DFT results

Formula & Symmetry & Case & experiment & Method & Remark & Result \\
\hline
ordered Cs1.5Rb0.5O & R-3m & - & - & DFT (PBEsol) & - & volume per atom 33.2 Å³ per atom \\
AuInSn2 & - & slab cut parallel to the (110) plane, about 7 Å thick (on the ordered crystal's own axes) & - & r2SCAN meta-GGA & doubtful & electronic DOS in a window of about ±0.2 eV centered on the Fermi energy 0.471 states/eV per atom \\
Co2CSe & Pmn2_1 & - & - & AM05 & - & electronic DOS in a window of about ±0.2 eV centered on the Fermi energy 0.705 states/eV per atom \\
HgBrI & P-4m2 & Te_Br, 12.5% Te & - & HSE06@PBE & - & computed E_gap (HOMO-LUMO) 0.822 eV; total spin magnetic moment of the cell 1 Bohr magnetons; largest local magnetic moment (spin contribution) 0.298 Bohr magnetons \\
Ga4PAsSb2 & P1 & neutral As vacancy, 32-atom cell & - & WC & - & electronic DOS in a window of about ±0.4 eV centered on the Fermi energy 0.199 states/eV per atom \\
Cd2NF(11-20) & R-3m & 6.9 Å film & - & DFT (PBEsol) & - & mean nearest-neighbor separation 2.246 Å; separation of the film's two opposite outermost atomic planes 5.067 Å; min. internuclear distance 2.157 Å \\
rock-salt zirconium(III) nitride(001) & - & 9.1 Å film & - & optB88-vdW & doubtful: it includes the strain energy of another functional's geometry & surface energy per unit area 1.72 J/m² \\
AlAs (aluminium arsenide) & - & - & a = 5.662 Å, density 3.76 g/cm³ (zincblende) & DFT (PBE) & - & a 5.732 Å; ρ_calc 3.594 g cm⁻³; mean nearest-neighbor separation 2.482 Å; mean bond length at the As site for 4-fold coordination 2.482 Å \\
AlSb (aluminium antimonide) & - & slab cut parallel to the (110) plane, about 8 Å thick & - & DFT (PBEsol) & - & electronic DOS in a window of about ±0.2 eV centered on the Fermi energy 0.404 states/eV per atom \\
ordered W0.25Mo0.75Te2 & P-6m2 & - & - & r2SCAN+rVV10 & - & computed width of the largest electronic gap close to EF 0.876 eV; computed E_gap (HOMO-LUMO) 0.876 eV \\
ordered Sn0.375Si0.375Ge0.25 & P1 & - & - & optB86b-vdW & doubtful: it includes the strain energy of another functional's geometry & alloy formation enthalpy from the R3 parent compounds Sn3Ge5 and Sn3Si5 7.377 meV atom⁻¹ \\
HfZrGeTiO8 & I-4 & neutral V_Ge, 60-atom cell & - & r2SCAN meta-GGA & - & computed width of the largest electronic gap close to EF 1.857 eV; computed E_gap (HOMO-LUMO) 1.138 eV \\
PbWS4(001) & I4_1/a & 11.6 Å film & - & r2SCAN meta-GGA & - & E_vac − E_CBM 5.20 eV \\
HfZr3Ti2N6 & P-3m1 & neutral Ti vacancy, 48-atom cell & - & DFT (PBEsol) & - & electronic DOS in a window of about ±0.4 eV centered on the Fermi energy 0.320 states/eV per atom \\
AgAl4(100) & C2/m & 4.1 Å film & - & DFT-LDA & - & computed Eg 0.00 eV \\
ZrSnS2Se2 & P2/m & As_Se, 1 in 8 & - & DFT-LDA & - & electronic DOS in a window of about ±0.4 eV centered on the Fermi energy 0.236 states/eV per atom \\
ordered Ga0.5Al0.375In0.125Sb & P3m1 & - & - & DFT (PBE) & - & alloy formation enthalpy from the P3m1 parent compounds GaAlSb2 and GaInSb2 0.414 meV atom⁻¹ \\
ordered InP0.5As0.5 & P3m1 & - & - & DFT (PBE) & - & a 4.277 Å; c-axis length 7.038 Å \\
GaP (gallium monophosphide) & R3m & under +1.6% of biaxial strain in the (111) plane & unstrained GaP (phase not stated): band gap 2.32 eV (77 K) & DFT (PBE) & - & computed width of the largest electronic gap close to EF 1.208 eV; computed E_gap (HOMO-LUMO) 1.208 eV \\
Fe2Si (diiron silicide) & P-3m1 & (10-10) face, 10.1 Å film & - & DFT (PBEsol) & - & work function Φ 4.69 eV \\
ordered Hf0.5Zr0.5O2 & P2_1 & - & - & r2SCAN meta-GGA & - & computed Eg 4.61 eV \\
Ti2CN(10-10) & P-3m1 & 7.8 Å film & - & DFT (PBE) & - & computed Eg 0.00 eV \\
ordered W0.75Mo0.25Si2 & P2/m & Mn_W (site 1 of 2), 1 in 6 & - & DFT (PBEsol) & - & electronic DOS in a window of about ±0.4 eV centered on the Fermi energy 0.174 states/eV per atom; spin polarization around the Fermi energy 18.10 %; total spin magnetic moment of the cell 0.665 Bohr magnetons; largest local magnetic moment (spin contribution) 0.694 Bohr magnetons \\
TeSe5 & C2 & - & - & rVV10 & - & average electron effective mass 0.11 m_e \\
SnS (stannous sulfide) & Pnma & (010) face, 4.0 Å film & - & DFT (PBEsol) & - & mean nearest-neighbor separation 2.551 Å; separation of the film's two opposite outermost atomic planes 1.944 Å; min. internuclear distance 2.551 Å \\
Ga2Se3 (gallium sesquiselenide) & P6_122 & (0001) face, 9.6 Å film & - & HSE06@PBE & - & ionization energy 6.33 eV \\
Li3Cl2I & I4/mmm & - & - & DFT (PBEsol) & - & a 3.882 Å; c-axis length 15.97 Å; ρ_calc 3.017 g cm⁻³; mean nearest-neighbor separation 2.508 Å; mean bond length at the I site for 6-fold coordination 2.785 Å \\
B1 lead monoselenide & - & - & volume 28.45 Å³/atom (120 K, diffraction) & DFT (PBEsol) & - & volume per atom 28.4 Å³ per atom \\
TiAl4(100) & C2/m & 10.9 Å film & - & DFT-LDA & - & computed Eg 0.00 eV \\
NiRu(110) & P4/mmm & 7.2 Å film & - & r2SCAN+rVV10 & - & work function Φ 5.04 eV \\
FeCu4Al5(010) & C2/m & 6.0 Å film & - & DFT (PBEsol) & - & total magnetic moment per atom 0.18 μB/atom \\
NaZnAs & P4/nmm & - & - & PET-OMAD-S+D3(BJ) (machine-learned potential) & - & formation energy per atom -0.40 eV/atom \\